DFT results

Task: estimate the MACE-MPA-0 (machine-learned potential) result for Mg3Y2Sc (P4/mmm).
Answer: C44 43.15 GPa and Hill-averaged Poisson ratio 0.243

Task: estimate the PBEsol result for chalcopyrite silver indium ditelluride.
Answer: C44 20.20 GPa, Hill-averaged Poisson ratio 0.353, isotropic aggregate VP 3.257 km s⁻¹, polycrystalline transverse sound velocity 1.552 km s⁻¹ and Debye temperature derived from elastic moduli 162.0 K
In the lab, it shows a longitudinal speed of sound of 3.159 km/s (diamond-like, ceramic, ultrasonic resonance interference), a transverse speed of sound of 1.504 km/s (polycrystal, 295 K, ultrasonic pulse-echo) and a Debye temperature of 156 K (chalcopyrite, calorimetric, 0 K value, low-temperature specific heat).

Q: What does MACE-MPA-0 (machine-learned potential) give for LaCu2Zn2B (P4/mmm)?
A: The C44 is 40.72 GPa, the Hill-averaged Poisson ratio is 0.307, the isotropic aggregate VP is 4.298 km s⁻¹, the polycrystalline transverse sound velocity is 2.269 km s⁻¹ and the Debye temperature derived from elastic moduli is 298.8 K.

Task: estimate the PET-OMat-S (machine-learned potential) result for NaLiBe₂Sb₂ (P3̄m1).
Answer: C44 9.26 GPa, Hill-averaged Poisson ratio 0.273, isotropic aggregate VP 3.921 km s⁻¹, polycrystalline transverse sound velocity 2.193 km s⁻¹ and Debye temperature derived from elastic moduli 267.6 K

Task: estimate the PBEsol result for BaYbB₂O₆ (R3̄).
Answer: C44 25.51 GPa, Hill-averaged Poisson ratio 0.340, isotropic aggregate VP 4.710 km s⁻¹, polycrystalline transverse sound velocity 2.319 km s⁻¹ and Debye temperature derived from elastic moduli 323.8 K

Task: estimate the MACE-MPA-0 (machine-learned potential) result for KHSe (R3m).
Answer: C44 9.08 GPa, Hill-averaged Poisson ratio 0.335, isotropic aggregate VP 3.189 km s⁻¹, polycrystalline transverse sound velocity 1.587 km s⁻¹ and Debye temperature derived from elastic moduli 179.5 K

Q: What does PET-OMat-S (machine-learned potential) give for SrYPt₂Zn₂ (P3̄m1)?
A: The C44 is 20.43 GPa, the Hill-averaged Poisson ratio is 0.353, the isotropic aggregate VP is 3.350 km s⁻¹, the polycrystalline transverse sound velocity is 1.598 km s⁻¹ and the Debye temperature derived from elastic moduli is 190.3 K.

Q: What does PET-OMAD-S (machine-learned potential) give for SrRh₂SiAs (I4mm)?
A: The C44 is 69.03 GPa, the Hill-averaged Poisson ratio is 0.240, the isotropic aggregate VP is 4.902 km s⁻¹, the polycrystalline transverse sound velocity is 2.869 km s⁻¹ and the Debye temperature derived from elastic moduli is 362.7 K.

Q: What does PET-OMat-S (machine-learned potential) give for ZrPd (P4/nmm)?
A: The C44 is 43.34 GPa and the Hill-averaged Poisson ratio is 0.337.

Task: estimate the PET-OMat-S (machine-learned potential) result for NbNi₂Al₃ (P4/mmm).
Answer: C44 114.4 GPa, Hill-averaged Poisson ratio 0.276, isotropic aggregate VP 6.675 km s⁻¹, polycrystalline transverse sound velocity 3.710 km s⁻¹ and Debye temperature derived from elastic moduli 515.5 K

Q: What does SevenNet-l3i5 (machine-learned potential) give for InGa3AlN5 (R3m)?
A: The C44 is 64.72 GPa, the Hill-averaged Poisson ratio is 0.288, the empirically predicted hardness HV is 11.97 GPa, the isotropic aggregate VP is 6.855 km s⁻¹, the polycrystalline transverse sound velocity is 3.740 km s⁻¹ and the Debye temperature derived from elastic moduli is 537.5 K.

Task: estimate the rev-vdW-DF2 result for TaPt₃ (Pm3̄m).
Answer: C44 67.28 GPa, Hill-averaged Poisson ratio 0.381, isotropic aggregate VP 4.277 km s⁻¹, polycrystalline transverse sound velocity 1.877 km s⁻¹ and Debye temperature derived from elastic moduli 251.6 K

Q: What does PET-OMAD-S+D3(BJ) (machine-learned potential) give for In₂GaAl₃Sb₆ (P4̄m2)?
A: The C44 is 32.47 GPa, the Hill-averaged Poisson ratio is 0.297, the empirically predicted hardness HV is 3.686 GPa, the isotropic aggregate VP is 4.039 km s⁻¹, the polycrystalline transverse sound velocity is 2.171 km s⁻¹ and the Debye temperature derived from elastic moduli is 233.1 K.

Q: What does PET-OMat-S (machine-learned potential) give for Mg4NiCu (I422)?
A: The C44 is 30.94 GPa, the Hill-averaged Poisson ratio is 0.303, the isotropic aggregate VP is 5.142 km s⁻¹, the polycrystalline transverse sound velocity is 2.735 km s⁻¹ and the Debye temperature derived from elastic moduli is 350.6 K.

Task: estimate the MACE-MPA-0 (machine-learned potential) result for ScTiAu4Al2 (P4/mmm).
Answer: C44 44.18 GPa, Hill-averaged Poisson ratio 0.394, isotropic aggregate VP 3.790 km s⁻¹, polycrystalline transverse sound velocity 1.587 km s⁻¹ and Debye temperature derived from elastic moduli 206.8 K

Task: estimate the PBEsol result for AgRhCuSi (F4̄3m).
Answer: C44 69.04 GPa, ħω_p (directional average) 7.215 eV, orientationally averaged ρλ figure of merit 7.493 10⁻¹⁶ Ω m² and Hill-averaged Poisson ratio 0.430

Q: What does PET-OMAD-S (machine-learned potential) give for KNa₂SbO₄ (I4̄2m)?
A: The C44 is 18.06 GPa, the Hill-averaged Poisson ratio is 0.318, the isotropic aggregate VP is 4.044 km s⁻¹, the polycrystalline transverse sound velocity is 2.088 km s⁻¹ and the Debye temperature derived from elastic moduli is 273.8 K.

Q: What does PBEsol give for SrCaPtZn (F-43m)?
A: The C44 is 22.63 GPa, the ħω_p (directional average) is 5.794 eV, the orientationally averaged ρλ figure of merit is 10.22 10⁻¹⁶ Ω m², the Hill-averaged Poisson ratio is 0.327, the isotropic aggregate VP is 3.334 km s⁻¹ and the polycrystalline transverse sound velocity is 1.690 km s⁻¹.

Task: estimate the MACE-MPA-0+D3(BJ) (machine-learned potential) result for MgCdZn3S5 (R3m).
Answer: C44 15.96 GPa, Hill-averaged Poisson ratio 0.358, isotropic aggregate VP 5.026 km s⁻¹, polycrystalline transverse sound velocity 2.361 km s⁻¹ and Debye temperature derived from elastic moduli 286.1 K

Task: estimate the PET-OMAD-S (machine-learned potential) result for Cd₃MgTe₄ (P4̄m2).
Answer: C44 17.26 GPa, Hill-averaged Poisson ratio 0.357, isotropic aggregate VP 3.221 km s⁻¹, polycrystalline transverse sound velocity 1.519 km s⁻¹ and Debye temperature derived from elastic moduli 157.1 K

Q: What does PBEsol give for SrCaAuP (F-43m)?
A: The C44 is 20.60 GPa, the Hill-averaged Poisson ratio is 0.277, the isotropic aggregate VP is 3.882 km s⁻¹, the polycrystalline transverse sound velocity is 2.155 km s⁻¹ and the Debye temperature derived from elastic moduli is 249.0 K.

Task: estimate the PBEsol result for AuCu3-type YTl₃.
Answer: C44 25.06 GPa, Hill-averaged Poisson ratio 0.337, isotropic aggregate VP 2.734 km s⁻¹, polycrystalline transverse sound velocity 1.354 km s⁻¹ and Debye temperature derived from elastic moduli 153.7 K

Task: estimate the PBEsol result for AuIn₃P₂Te₂ (P4̄m2).
Answer: C44 27.63 GPa, Hill-averaged Poisson ratio 0.342, isotropic aggregate VP 3.701 km s⁻¹, polycrystalline transverse sound velocity 1.816 km s⁻¹ and Debye temperature derived from elastic moduli 197.9 K

Task: estimate the PBEsol result for In3GaSb4 (P-4m2).
Answer: C44 28.74 GPa, Hill-averaged Poisson ratio 0.287, empirically predicted hardness HV 3.345 GPa, isotropic aggregate VP 3.619 km s⁻¹, polycrystalline transverse sound velocity 1.979 km s⁻¹ and Debye temperature derived from elastic moduli 204.7 K